Calculated properties

At the HSE06 level, ZnGa2GeN4 (I-42m) shows a theoretical bandgap of 2.99 eV. In the lab, ZnGa2GeN4 (alloy, P63mc) shows a band gap of 3.02 eV. At the HSE06, on the structure from r2SCAN, of the electrons alone, at long wavelengths level, Mn3PaO6 (P1) shows a double refraction of 0.184 and a refraction index of 2.160. According to r2SCAN, Y4GeS3 (Cmmm) has a K0 of 87 GPa. At the r2SCAN level, GdIrGe2 (Immm) shows a ρ_calc of 10.71 g/cm^3, an energy relative to competing phases of -33 meV/atom, a crystal binding energy relative to isolated atoms of 5.57 eV per atom and a DOS at the Fermi level of 0.30 per eV per atom.